{"formula": "Mg2TaN3", "sg": "C2/c", "xc": "rev-vdW-DF2", "electron band mass [m₀]": 0.60}
{"formula": "YZrNb2Ge2", "sg": "#99", "xc": "r2SCAN", "atomic volume [Å3/atom]": 20}
{"formula": "ordered Cd0.2Zn0.8Te", "sg": "#156", "xc": "r2SCAN+rVV10", "atomic volume [Å3/atom]": 29}
{"formula": "RbK2TlCl4", "sg": "P2/m", "xc": "PBEsol", "atomic volume [Å3/atom]": 32}
{"formula": "ordered Cs0.5Na0.5GeH3", "sg": "#6", "xc": "r2SCAN", "remark": "doubtful", "hole effective mass m_h* harmonically averaged over directions [m₀]": 1.341}
{"formula": "orthorhombic MoO3", "xc": "HSE06", "theoretical band gap [eV]": 1.0, "measured": "band gap 3.2 eV (orthorhombic alpha-MoO3)"}
{"formula": "ordered YAl0.25Ga0.75O3", "sg": "#2", "xc": "HISS", "atomic volume [Å3/atom]": 11}
{"formula": "VNi2Al", "sg": "#225", "xc": "optB88-vdW", "atomic volume [Å3/atom]": 12}
{"formula": "ordered Sn0.25Ge1.75C", "sg": "#156", "case": "-0.5% [11-20] uniaxial strain", "xc": "PET-MAD-S 1.6 (machine-learned potential)", "remark": "without LO-TO splitting", "maximum zone-center phonon frequency (no LO-TO splitting) [cm-1]": 707}
{"formula": "InAl2PAs2", "sg": "#44", "case": "under 4 GPa pressure", "xc": "MS1", "theoretical band gap [eV]": 1.9}
{"formula": "InGaS2", "sg": "Cm", "xc": "rev-vdW-DF2", "electron band mass [m₀]": 0.28}
{"formula": "NiSn3Pb", "sg": "#20", "xc": "r2SCAN", "formation enthalpy [eV per atom]": 0.0}